Computed values

Ge5Si2 in R3m | r2SCAN meta-GGA | unit cell dimension a 3.961 angstrom | cell length c 67.88 angstrom
Al2PAs in Pmm2, tellurium replacing arsenic (site 3 of 3), 1 in every 6 substituted | r2SCAN meta-GGA | unit cell dimension a 3.960 angstrom | lattice parameter b 3.960 angstrom | cell length c 16.87 angstrom | mean distance between the dopant and its 4 nearest neighbours 2.689 angstrom | lattice volume change on a per-atom basis 1.702 %
L10 AuCu in P4/mmm | r2SCAN meta-GGA (remark: doubtful: the k-mesh, or the interpolation on it, may be too coarse) | unit cell dimension a 2.854 angstrom | cell length c 3.567 angstrom; vs measured: a = 2.8, c = 3.67 Å (diffraction)
YSc5AlN7 in Cm, oxygen replacing nitrogen (site 2 of 7), 1 in every 14 substituted | r2SCAN meta-GGA | unit cell dimension a 13.81 angstrom | lattice parameter b 3.196 angstrom | cell length c 7.810 angstrom | mean distance between the dopant and its 6 nearest neighbours 2.294 angstrom | lattice volume change on a per-atom basis -0.271 %